- TaNb2Au3 [P4/mmm], on the lattice of TaNb2Rh3: DFT-r2SCAN ρ0λ along c 16.10 10⁻¹⁶ Ω m²
- Ga2AlAs3 [C222_1]: DFT (LDA) atomic volume 22 Å^3/atom
- C6H4ClNO2 [P1], at 2 GPa: r²SCAN+D3(BJ) (remark: without LO-TO splitting) top zone-centre optical mode 3236 cm-1
- Sc2S3 [R-3], at 0.5 GPa: DFT-HSE06 theoretical smallest valence-to-conduction band gap at the same k-point 2.819 eV [measured: Sc2S3 (Fddd) at ambient pressure: band gap = 2.53 eV (powder, diffuse reflection spectroscopy)]
- L21 TiCu2Al: DFT-HSE06 (remark: without LO-TO splitting) top zone-centre optical mode 290 cm-1
- tetradymite-type Bi2Te2Se [R-3m], +3% uniaxial strain along [1-100]: rVV10 ΔE vs. the undeformed cell 4.587 meV atom⁻¹, σ_uniaxial (tensile > 0) 1.448 GPa
- Ru2Ir2Co [Immm]: PBEsol+DMFT maximum PM-phase persistent d-shell moment 0.474 μB, maximum short-time (τ = 0) d-shell moment 1.578 μB, m*/m_band 1.390
- Hg2GeSiAs4 [I-4], +1% uniaxial strain along [001]: B1WC ΔE vs. the undeformed cell 0.371 meV atom⁻¹, σ_uniaxial (tensile > 0) 0.554 GPa
- TaIr5Al4 [P4/mmm]: HSE12+SOC theoretical E_gap 0.0 eV
- KRhS2 [P-3m1]: DFT-PBEsol bulk modulus B 72 GPa
- IrRhPt10 [I4/mmm], at 3 GPa: DFT-PBEsol atomic volume 15 Å^3/atom
- Ba2PoTe [P4/mmm]: r²SCAN+D4 ε∞ (isotropic average) 5.685, long-wavelength index of refraction (isotropic average) 2.384
- Zr2CO [R-3m], at 6 GPa: DFT-r2SCAN density of states within about 0.2 eV of the Fermi energy 0.276 states/eV per atom, mean carrier speed at the Fermi energy 6.854 10⁵ m/s, direction-averaged Drude plasma frequency 6.046 eV, ωp (basal plane) 6.916 eV, c-axis Drude plasma frequency 3.743 eV, product of resistivity and electron mean free path, averaged over directions 11.75 10⁻¹⁶ Ω m²
- InAl3N3As [Pm]: LAK density of states within about 0.2 eV of the Fermi energy 0.032 states/eV per atom
- Al2SnTe [I-42d]: DFT-r2SCAN atomic volume 30 Å^3/atom
- ZrNb [Fd-3m]: DFT-PBEsol atomic volume 19 Å^3/atom